When Ga4Te2SeS (space group Pm, No. 6) is calculated with r2SCAN+D3(BJ), the volume per atom is 27 Å^3/atom. When the lead silicide PbSi4 (space group Imm2, No. 44) is calculated with PET-OMAD-S (machine-learned potential), the bulk modulus is 68 GPa. When ordered Hg0.5Zn0.5Se (space group Cm, No. 8) is calculated with HSE, the calculated direct gap Eg,dir is 0.745 eV. When IrPtAg2Al4 intermetallic (space group P4mm, No. 99) (+3% uniaxial strain along [100]) is calculated with r²SCAN, the DOS within ~0.2 eV of EF is 0.287 states/eV per atom, the total energy per atom referenced to zero strain is 3.861 meV atom⁻¹ and the uniaxial stress σ (positive in tension) is 1.703 GPa. We ran rev-vdW-DF2 on Ag2TeCl6 (space group R-3, No. 148) (+0.5% biaxial strain in the (11-20) plane) and found that its total energy per atom referenced to zero strain is 0.046 meV atom⁻¹ and its average in-plane normal stress (+ tensile, − compressive) is 0.126 GPa. When Ba3Mn2FeO9 (space group P3m1) is calculated with MACE-MPA-0 (machine-learned potential) (remark: doubtful), the volume per atom is 13 Å^3/atom. When Fe3CoPd2Ni6 intermetallic (space group P4mm, No. 99) (+1% biaxial strain in the (110) plane) is calculated with HSE, the calculated E_gap is 0.0 eV. We ran rSCAN on SbAl3N2P2 (space group P3m1) and found that its DOS within ~0.2 eV of EF is 0.178 states/eV per atom. When C6H4ClNO2 (space group P-1, No. 2) is calculated with HSE06+D3, the volume per atom is 11 Å^3/atom. Experimentally, C6H4ClNO2 (P-1) has a volume of 11.01 Å³/atom (90 K, diffraction). We ran GLLB-SC on the magnesium lead phosphide MgPbP2 (space group I-42d, No. 122) (+2.4% uniaxial strain along [001], other dimensions held) and found that its directionally averaged hole effective mass (harmonic mean) is 0.247 m_0. We ran PBEsol+DMFT on Y5FeAg4 (space group P4/mmm) and found that its maximum long-time d-shell magnetic moment in the paramagnetic phase is 1.190 μB, its maximum instantaneous local moment of a d shell is 2.042 μB and its quasiparticle mass renormalization is 1.474. When Al3BP4 (space group R3m, No. 160) is calculated with CAM-B3LYP, the calculated direct gap Eg,dir is 5.243 eV. We ran HSE on chalcopyrite CdGeP2 (space group I-42d) (+4.5% biaxial strain in the (001) plane, other dimensions held) and found that its calculated direct gap Eg,dir is 1.039 eV, its total energy per atom referenced to zero strain is 42.37 meV atom⁻¹ and its average in-plane normal stress (+ tensile, − compressive) is 6.174 GPa. Measurements on unstrained CdGeP2 (chalcopyrite, I-42d) find a band gap of 1.8 eV (298 K). We ran DFT-LDA on UAuCu4 intermetallic (space group F-43m, No. 216) (+0.8% uniaxial strain along [001]) (remark: not the ground state) and found that its DOS within ~0.2 eV of EF is 1.990 states/eV per atom, its near-EF spin polarization is 84.78 % and its largest local magnetic moment (spin contribution) is 1.253 μB. We ran r²SCAN on IrAsF6 (space group R-3) and found that its electron effective mass is 0.92 m_0. When Zn4PbS2Te3 (space group Cm, No. 8) is calculated with HSE, the ρ_calc is 5.492 g/cm^3, the mean nearest-neighbour distance is 2.486 Å, the lattice parameter along the a axis is 14.18 Å, the b is 4.293 Å, the cell length c is 10.11 Å and the β (conventional cell) is 115.9 degrees.